Li8PtO6 (space group No. 148), at 10 GPa by DFT (r2SCAN) => calculated smallest direct gap 2.800 eV
ordered Si0.5Sn0.25Ge0.25 (space group No. 115) by hybrid DFT (HSE06) => calculated smallest direct gap 0.870 eV
Al4MgZnO8 (space group No. 216) by HSE06@PBE => calculated smallest direct gap 6.139 eV
CaF2 (space group Pnma) by DFT (PBE) => calculated smallest direct gap 7.905 eV; vs experiment: CaF2 (fluorite, Fm-3m): smallest direct gap 11.7 eV (single crystal, Γ15-Γ1 interband transition, above exciton peak, reflection spectra)
trigonal tellurium (space group No. 152) by HSE06+D3(BJ) => calculated smallest direct gap 0.643 eV; vs experiment: band gap 0.32 eV (trigonal, quoted from earlier literature)
BN (space group P-6m2) by GW (G₀W₀@PBE) => calculated smallest direct gap 6.103 eV; vs experiment: BN (hexagonal (h-BN), P63/mmc): smallest direct gap 6.45 eV (film, doped, 300 K, photocurrent excitation spectroscopy)
In2Ga3AlAs6 (space group No. 8) by hybrid DFT (HSE06) => calculated smallest direct gap 1.026 eV
InAl3N4 (space group C2/m) by GLLB-SC => calculated smallest direct gap 3.355 eV
Lu4ScGaAl2O12 (space group No. 146) by PBE0 => calculated smallest direct gap 6.502 eV
NaLiCu2Se2 (space group No. 99) by PW91 => calculated smallest direct gap 0.278 eV
PbGeSSe (space group Pm), +2.4% biaxial strain in the (001) plane by PBE0 => calculated smallest direct gap 1.998 eV
stannite Cu2CdSiTe4 by RPBE => calculated smallest direct gap 0.554 eV
CaH2O2, sheet by revPBE+D3(BJ) => calculated smallest direct gap 3.724 eV
Hg2P3Cl (space group No. 15), uniaxial strain ε = +0.8% along [100] by HSE06@PBE => calculated smallest direct gap 2.207 eV
ordered Sn0.25Si0.75C (space group No. 156) by LAK => calculated smallest direct gap 3.305 eV
HfZrTi2O8 (space group Amm2) by DFT (r2SCAN) => calculated smallest direct gap 2.844 eV
MgScS2I (space group No. 119), (001) biaxial strain, ε = +1.5% by BLYP => calculated smallest direct gap 1.945 eV
Al3P2As (space group No. 156), (0001) in-plane biaxial strain of +2.4%, no out-of-plane cell relaxation by DFT (PBE) => calculated smallest direct gap 2.063 eV
germanium dioxide (GeO2) (space group No. 56) by HSE06@PBE => calculated smallest direct gap 5.196 eV; vs experiment: GeO2 (rutile, P42/mnm): band gap 4.68 eV
ordered Mo0.75W0.25S2 (space group No. 25), (010) biaxial strain, ε = +1.6% by HSE06@PBE => calculated smallest direct gap 1.966 eV
HfZrSe3Te, 2D sheet by DFT (r2SCAN) (remark: doubtful: the gap is so narrow that the bands may be crossed or inverted) => calculated smallest direct gap 0.161 eV
2H-silicon carbide (space group No. 186) by GW (G₀W₀@PBE) => calculated smallest direct gap 4.936 eV; vs experiment: SiC (3C, F-43m): smallest direct gap 6.0 eV (298 K)
Cs2PbGeCl6 (space group No. 225) by DFT (PBEsol) => calculated smallest direct gap 1.196 eV
Hf3GeO8 (space group No. 123) by PBEsol0 (remark: doubtful: the step to a band edge, which was taken from another method's bands, may not hold here) => calculated smallest direct gap 1.917 eV